DFT-PBEsol run on tetragonal CeScSb(100) surface [I4/mmm], slab thickness = 8.8 Å finished: average distance from each atom to its closest neighbor = 3.059 angstrom, film thickness (nucleus to nucleus) = 6.896 angstrom, minimum interatomic distance = 2.974 angstrom
EV93 run on MgZrO3 [R-3], (10-11) surface, 8.8 Å film finished: electron affinity = 1.94 eV
DFT-PBEsol run on PdAu14In [Amm2] finished: electronic density of states near the Fermi level (within about 0.4 eV) = 0.292 states/eV per atom
HSE12 run on rhombohedral Pb2Sn2SeTe3 [R-3m] finished: theoretical band gap Eg = 0.54 eV
hybrid DFT (HSE06) run on hexagonal Mg14YSn [P-6m2], V(Mg)^× (next to 10 Mg and 2 Y), supercell size: 32 atoms, reference: pure elements (remark: doubtful: it includes the strain energy of another functional's geometry) finished: formation energy = 1.22 eV
DFT-PBEsol run on tetragonal Cu4MnSe4 [I-42m] finished: electronic density of states near the Fermi level (within about 0.4 eV) = 0.407 states/eV per atom, spin polarisation near the Fermi level = 65.31 %, highest spin magnetic moment among all atomic sites = 3.231 μB
DFT-PBEsol run on Ti4SiC2S [P-6m2], neutral Si vacancy, 32-atom cell, from the pure elements finished: formation energy = 2.34 eV
HSE03 run on half-Heusler TmAuSn finished: magnetization M = 0.59 μB per atom
hybrid DFT (HSE06) run on rhombohedral Ga7N3As4 [R3], S(N), on 1 of 6 sublattice sites finished: ΔE_sub = -0.02 eV
mBEEF run on zinc-blende InP [F-43m], (110) surface, 10.4 Å film finished: theoretical Eg^dir = 1.580 eV [experiment: bulk InP (F-43m): band gap = 1.34 eV (298 K)]
hybrid DFT (HSE06) run on rhombohedral thorium nitride fluoride (ThNF) [R-3m], (10-10) surface plane, slab thickness = 5.7 Å finished: theoretical band gap Eg = 1.72 eV [experiment: bulk ThNF (R-3m): band gap = 3.0 eV (approximate experimental value)]
EAM (force field) run on tetragonal Co2PdNi2 [I4/mmm] finished: compression modulus = 173 GPa